{"formula": "In3Al2P4As", "sg": "Imm2", "xc": "r2SCAN meta-GGA", "theoretical minimum direct band gap [eV]": 1.633}
{"formula": "In2C3N6", "sg": "R-3c, no. 167", "xc": "HSE06 hybrid DFT", "formation energy [eV/atom]": 0.06}
{"formula": "Cd4MgZnSe5Te", "sg": "Cm, no. 8", "case": "biaxially strained by -2% in the (001) plane", "xc": "r2SCAN meta-GGA", "cell volume per atom [Å³ per atom]": 27.9}
{"formula": "Ba6BiSb2Br3", "sg": "C2/m, no. 12", "xc": "DFT (PBEsol)", "cell volume per atom [Å³ per atom]": 40.7}
{"formula": "AlBr2I", "sg": "P-1", "case": "at 2 GPa", "xc": "r2SCAN+D3(BJ)", "longest I–X distance (X = first-shell neighbor) [Å]": 2.464, "ΔV/V0 [%]": -17.55}
{"formula": "BeCd3Se2Te2", "sg": "Fmm2, no. 42", "xc": "DD-r2SCANH", "theoretical band gap [eV]": 2.05}
{"formula": "Pb4SSe2Te", "sg": "P2/m, no. 10", "xc": "optB88-vdW", "remark": "doubtful", "electron band mass [m_0]": 0.15}
{"formula": "Cu3In2RhO6", "sg": "C2/m", "xc": "DFT (PBEsol)", "bulk modulus [GPa]": 148}
{"formula": "EuPd2Pt2Ag", "sg": "Imm2, no. 44", "xc": "HSE06 hybrid DFT", "theoretical band gap [eV]": 0.00}
{"formula": "TiSi3O8", "sg": "P2/m, no. 10", "xc": "HSE06+BSE", "binding energy E_bind of the lowest momentum-direct exciton [eV]": 0.527}
{"formula": "HfZrNb2V4Ge4", "sg": "I4mm, no. 107", "xc": "vdW-DF2", "remark": "doubtful: it includes the strain energy of another functional's geometry", "formation energy [eV/atom]": -0.28}
{"formula": "YAgO2", "sg": "P63/mmc, no. 194", "case": "under 12 GPa", "xc": "r2SCAN meta-GGA", "ΔV/V0 [%]": -8.477}
{"formula": "AlGa2As2Sb", "sg": "P3m1, no. 156", "xc": "r2SCAN meta-GGA", "density [g/cc]": 4.862, "avg. NN distance rNN [Å]": 2.487, "unit-cell edge length a [Å]": 4.131, "unit-cell parameter c [Å]": 10.12, "mean distance between the aluminum site and the 4 closest atoms [Å]": 2.557}
{"formula": "ZrAu5Sb", "sg": "P4/mmm", "xc": "mBEEF", "cell volume per atom [Å³ per atom]": 19.8}
{"formula": "AgIn5S8", "sg": "P-42m, no. 111", "xc": "r2SCAN meta-GGA", "electron band mass [m_0]": 0.21, "experimental value": "AgIn5S8 (alloy, Fd-3m): electron mass 0.2 m_e (fit to temperature-dependent Hall data)"}
{"formula": "ZrV3B4", "sg": "Pmm2", "xc": "HSE06 hybrid DFT", "D(E) averaged from about 0.2 eV below to about 0.2 eV above EF [states/eV per atom]": 0.255}